Computed values

Task: estimate the HISS result for AlBP2 (Pmn2_1).
Answer: calculated widest gap near the Fermi level 1.560 eV and calculated gap between filled and empty levels 1.560 eV

Q: What does optB88-vdW give for a zirconium-on-tantalum substitution in Ca2LaTaO6 (R-3) (1 in 7) (remark: doubtful: the moment doesn't fit the electron count, so bands are partly filled on this k-mesh)?
A: The calculated widest gap near the Fermi level is 3.786 eV and the calculated gap between filled and empty levels is 0.000 eV.

Q: What does DFT-LDA give for a neutral Al vacancy (site 5 of 6) in Al3As2Sb (P1) (24-atom cell)?
A: The calculated widest gap near the Fermi level is 0.906 eV and the calculated gap between filled and empty levels is 0.000 eV.

Q: What does r2SCAN meta-GGA give for a tin-on-aluminum substitution in monoclinic AlNbO4 (1 in 6)?
A: The calculated widest gap near the Fermi level is 3.738 eV and the calculated gap between filled and empty levels is 0.340 eV.

Q: What does B3PW91 give for Mg substituting for Ca (site 1 of 2) in Ca2CrN3 (P-1) (1 in 12)?
A: The calculated widest gap near the Fermi level is 2.365 eV and the calculated gap between filled and empty levels is 2.365 eV.

Q: What does rVV10 give for a phosphorus-on-selenium substitution in PdSiS2Se (C2/m) (1 in 6) (remark: doubtful)?
A: The calculated widest gap near the Fermi level is 0.433 eV.

Task: estimate the HISS+SOC result for La2Zn2AsSbO2 (P4mm).
Answer: calculated widest gap near the Fermi level 0.905 eV and calculated gap between filled and empty levels 0.905 eV

Q: What does B1WC give for a neutral sulfur self-interstitial in SrCaY4S8 (R3m) (28-atom cell)?
A: The calculated widest gap near the Fermi level is 3.113 eV and the calculated gap between filled and empty levels is 3.113 eV.

Q: What does M06 give for a ruthenium-on-silicon substitution in Mg2SiO4 (Cmc2_1) (1 in 6)?
A: The calculated widest gap near the Fermi level is 3.687 eV, the calculated gap between filled and empty levels is 3.687 eV and the net spin moment of the cell is 2 μB.
Experimentally, undoped Mg2SiO4 (forsterite, Pnma) has a band gap of 8.8 eV (298 K, approximate value).

Q: What does BEEF-vdW give for a niobium-on-germanium substitution in chalcopyrite MgGeP2 (1 in 8)?
A: The calculated widest gap near the Fermi level is 0.698 eV and the calculated gap between filled and empty levels is 0.236 eV.
In the lab, undoped MgGeP2 (sphalerite, F-43m) shows a band gap of 2.0 eV.

Task: estimate the revPBE0+SOC result for a germanium-on-oxygen substitution (site 2 of 3) in BaNb2O6 (Pbam) (1 in 24).
Answer: calculated widest gap near the Fermi level 2.435 eV and calculated gap between filled and empty levels 2.155 eV
Experiment gives undoped BaNb2O6 (C2221) a band gap of 3.84 eV (powder, diffuse reflectance).

Task: estimate the HSE06 hybrid DFT result for a platinum-on-tin substitution in Cu2HgSnS4 (I-42m) (1 in 5).
Answer: calculated widest gap near the Fermi level 0.285 eV and calculated gap between filled and empty levels 0.285 eV
Measurements on undoped Cu2HgSnS4 (I-42m) find an optical gap of 0.9 eV (at an unstated temperature).